pyrochlore-type scandium disilicate, compare: structure
functional: DFT (LDA)
volume in LDA: 8.85 Å³ per atom
formation energy in LDA: -3.546 eV per atom
lab value: Sc2Si2O7 (C2/m): volume 11.47 Å³/atom (diffraction)

TiW4C5 (space group P63/mmc), compare: mixture
functional: DFT (LDA)
volume in LDA: 9.97 Å³ per atom
formation energy in LDA: -0.414 eV per atom

ErCo3Si2 (space group No. 74), compare: mixture
functional: DFT (LDA)
remark: 4f levels left out
volume in LDA: 12.62 Å³ per atom
formation energy in LDA: -0.849 eV per atom

TiSi2-type titanium digermanide, compare: mixture
functional: DFT (LDA)
volume in LDA: 15.08 Å³ per atom
formation energy in LDA: -0.523 eV per atom
lab value: volume 15.97 Å³/atom (diffraction)